First-principles data

When HfSeS (P-3m1, trigonal) is calculated with PET-MAD-S 1.6+D3(BJ) (machine-learned potential) (remark: without LO-TO splitting), the maximum zone-center phonon frequency (no LO-TO splitting) is 319 cm^-1.
When Rb2Ca2AsSb (P4mm, tetragonal) is calculated with LDA (remark: doubtful), the directionally averaged hole effective mass (harmonic mean) is 1.139 m_e.
We ran PBE on FeMn2Ni (P4/mmm, tetragonal) (remark: not the ground state) and found that its near-Fermi-level density of states (DOS, window half-width ≈ 0.2 eV) is 1.412 states/eV per atom, its mean Fermi velocity ⟨vF⟩ is 2.611 10⁵ m/s, its electron spin polarization in an energy window around EF is 25.66 % and its largest local magnetic moment (spin contribution) is 0.813 μB.
We ran CHGNet 0.3.0+D3(BJ) (machine-learned potential) on Cd2Zn3O5 (R3m) (+1.5% biaxial strain in the (10-10) plane) and found that its E_strain is 2.486 meV/atom and its ⟨σ∥⟩ (tension positive) is 1.972 GPa.
When GaScO3 (C2/m) is calculated with PBE (remark: doubtful), the directionally averaged hole effective mass (harmonic mean) is 1.465 m_e.
When GaCu3 (Pm-3m, cubic) is calculated with PBE (remark: without LO-TO splitting), the maximum zone-center phonon frequency (no LO-TO splitting) is 216 cm^-1.
We ran MACE-MPA-0 (machine-learned potential) on InGaAlAs3 (Cm) and found that its ΔEf is -0.34 eV per atom.
In experiments on unstrained SiC (F-43m), the volume is 10.35 Å³/atom (diffraction). When zincblende SiC (+2.25% biaxial strain in the (110) plane) is calculated with GFN1-xTB (tight binding), the V/N is 11.7 Å³/atom.
We ran revPBE on CSi3O8 (P3, trigonal) and found that its calculated smallest valence-to-conduction band gap at the same k-point is 6.083 eV.
When TaW3Si8 (C2/m, monoclinic) is calculated with PBE, the V/N is 13.9 Å³/atom.
We ran MEAM (force field) on Pd2Co3 (R-3m, rhombohedral) and found that its minimum optical phonon frequency ω_min at the Γ point (imaginary modes negative) is 91.97 cm^-1.
We ran rev-vdW-DF2 on MoPtSe2Te2 (P3m1) and found that its calculated density is 8.165 g cm⁻³, its average distance from each atom to its closest neighbor is 2.615 Å, its unit-cell parameter a is 3.693 Å, its c-axis lattice parameter is 12.12 Å and its average distance from the Mo site to its 6 nearest neighbors is 2.688 Å.
We ran SCAN on Ga2AlPAs2 (P3m1, trigonal) and found that its ΔEf is -0.49 eV per atom.
We ran SevenNet-0 (machine-learned potential) on Fe2CoMnNi4 (Pmmm) and found that its bulk modulus B is 135 GPa.
When Ge3Hf3N8 (R3) is calculated with PBEsol, the calculated density is 7.706 g cm⁻³, the average distance from each atom to its closest neighbor is 1.902 Å, the unit-cell parameter a is 10.01 Å, the c-axis lattice parameter is 6.442 Å and the average distance from the Hf site to its 4 nearest neighbors is 2.029 Å.
When Al2NP (P-4m2, tetragonal) is calculated with HSE06, the calculated electronic band gap is 0.00 eV.
When HfTe2 (hexagonal, P-3m1) at ambient pressure is measured, a = 3.95, c = 6.66 Å. We ran PBE+D3(BJ) on HfTe2 (P-3m1) (at 8 GPa) and found that its unit-cell parameter a is 3.681 Å, its c-axis lattice parameter is 6.249 Å, its calculated density is 9.823 g cm⁻³, its average distance from each atom to its closest neighbor is 2.805 Å, its shortest bond length from Hf to its first coordination sphere is 2.805 Å and its maximum first-shell bond length around hafnium is 2.805 Å.
When ZrPdSi2 (Pmn21, orthorhombic) (+2% uniaxial strain along [001], other dimensions held) is calculated with PET-MAD-S 1.6 (machine-learned potential), the E_strain is 4.557 meV/atom and the uniaxial normal stress (compression negative) is 4.571 GPa.
When W2Mo2Se3Te5 (Pm) (+0.75% biaxial strain in the (001) plane) is calculated with r2SCAN+rVV10, the near-Fermi-level density of states (DOS, window half-width ≈ 0.4 eV) is 0.259 states/eV per atom.
When Ba2TiTaO6 (Fm-3m, cubic) is calculated with MACE-MPA-0 (machine-learned potential), the ΔEf is -3.17 eV per atom.
When ordered In0.25Al0.75P (Pm, monoclinic) is calculated with r2SCAN, the calculated density is 3.062 g cm⁻³, the average distance from each atom to its closest neighbor is 2.384 Å, the unit-cell parameter a is 6.469 Å, the lattice constant b is 3.931 Å, the c-axis lattice parameter is 6.818 Å and the β (conventional cell) is 90.06 degrees.
Measurements on CaSe (Fm-3m) find a density of 3.806 g/cm³ and a = 5.912 Å (NaCl type). When B1 CaSe is calculated with PBEsol, the calculated density is 3.894 g cm⁻³, the average distance from each atom to its closest neighbor is 2.939 Å, the unit-cell parameter a is 5.878 Å and the average distance from the Ca site to its 6 nearest neighbors is 2.939 Å.
When Y3TiO6 (P-62m, hexagonal) (+2.25% biaxial strain in the (0001) plane, other dimensions held) is calculated with LDA, the calculated electronic band gap is 0.00 eV.
In experiments on GaP (F-43m), the smallest direct gap is 2.9 eV (300 K). When zinc-blende GaP (F-43m) is calculated with HSEsol, the calculated smallest valence-to-conduction band gap at the same k-point is 2.797 eV.
When KLaHfTiO6 (F-43m, cubic) (at 8 GPa) is calculated with r2SCAN, the calculated smallest valence-to-conduction band gap at the same k-point is 2.965 eV.
When Ga6AlAs6Sb (Cm, monoclinic) (at 1 GPa) is calculated with PBE, the calculated electronic band gap is 0.39 eV.
We ran PBE on Mg3CTe (Pm-3m, cubic) (+2.4% biaxial strain in the (001) plane, other dimensions held) and found that its calculated electronic band gap is 0.71 eV.
We ran LDA on Heusler FeCo2In (Fm-3m, cubic) (at 9 GPa) and found that its minimum optical phonon frequency ω_min at the Γ point (imaginary modes negative) is 202.0 cm^-1.
We ran PBEsol on RuCo3Ge2Si2 (Cm, monoclinic) (-3% biaxial strain in the (001) plane) and found that its maximum first-shell bond length around germanium is 2.875 Å and its ε⊥ (normal to the (001) plane) is 2.876 %.
When a freestanding sheet of ordered InSe0.75S0.25 (+1.6% biaxial strain in its plane) is calculated with PBE (remark: doubtful), the electron affinity χ is 4.71 eV.
We ran PET-OMat-S (machine-learned potential) on ordered Ge0.2Si0.8C (R3m, rhombohedral) and found that its G_VRH is 173.6 GPa, its isotropic Young's modulus in the Voigt–Reuss–Hill (VRH) scheme is 403.8 GPa, its elastic tensor component C11 is 451.4 GPa, its elastic tensor component C12 is 96.32 GPa, its elastic tensor component C13 is 48.84 GPa and its elastic tensor component C33 is 505.3 GPa.
We ran PBE on In2AlP3 (I-4m2) (on the lattice of In2AlAs3) and found that its effective mass of electrons is 0.04 m_e.